DFT results

1. zirconium copper antimonide (Zr2CuSb3) (space group P-4m2), compare: mixture: PBE V_atom (PBE) 22.32 Å3/atom, energy of formation calculated with the PBE functional -0.471 eV per atom [observed: volume 22.51 Å³/atom (diffraction)]
2. ThTe2BrCl (space group P-1): HSE06 computed smallest direct band-gap energy Eg,dir 1.02 eV
3. Cs2Al2As2O7 (space group P-3m1): HSE06 enthalpy of formation -2.18 eV per atom
4. Cs2TeSe4 (space group C2/m): r2SCAN+rVV10 volumetric mass density 4.79 g/cm^3, cohesive energy 2.90 eV per atom